Simulation summary

## MnCo3Ni12 (P4/mmm, no. 123)
r2SCAN meta-GGA results
remark: doubtful: the cell isn't fully relaxed
volume: 11 Å³/atom

## Mn2V2Se3S3 (Pm)
r2SCAN meta-GGA results
volume: 19 Å³/atom

## Sc2SiSe (R-3m, no. 166), -1.5% [11-20] uniaxial strain
r2SCAN meta-GGA results
volume: 21 Å³/atom

## CaAuAs (P4/nmm, no. 129)
r2SCAN meta-GGA results
volume: 22 Å³/atom

## Ba2MgSb2 (P-3m1)
DFT (PBEsol) results
volume: 38 Å³/atom

## Y2IrCo (P4/mmm, no. 123)
DFT (PBEsol) results
volume: 19 Å³/atom

## Sc2Ti2O7 (Fd-3m, no. 227)
SevenNet-l3i5 (machine-learned potential) results
volume: 11 Å³/atom

## YCo5 (P6/mmm), +1% uniaxial strain along [11-20]
PET-OMat-S (machine-learned potential) results
volume: 14 Å³/atom
experiment: unstrained YCo5 (P6/mmm): volume 13.88 Å³/atom (diffraction)

## As2Se3 (arsenic selenide) (C2/m, no. 12), under 3 GPa pressure
PET-OMAD-S+D3(BJ) (machine-learned potential) results
volume: 20 Å³/atom
experiment: As2Se3 (C2/m) at ambient pressure: volume 23.13 Å³/atom (diffraction)

## Ti2W10Al3Cu (Fmm2, no. 42), ε_biax = +3% in the (001) plane
DFT (PBEsol) results
volume: 16 Å³/atom

## In8Al (I4/mmm, no. 139)
DFT (PBEsol) results
volume: 25 Å³/atom

## Sc7Ni2Te2 (Imm2, no. 44)
r2SCAN meta-GGA results
volume: 22 Å³/atom

## Ti3TaTl2C2 (P3m1), at 4.5 GPa
HSE06 hybrid DFT results
volume: 15 Å³/atom

## CdZnTe2 (P-4m2, no. 115), +3% [110] uniaxial strain
r2SCAN meta-GGA results
volume: 32 Å³/atom

## MoReTe4 (P-6m2), at 6 GPa
rev-vdW-DF2 results
volume: 23 Å³/atom

## Ge3AsO4F3 (R3), at 4 GPa
MACE-MPA-0 (machine-learned potential) results
volume: 15 Å³/atom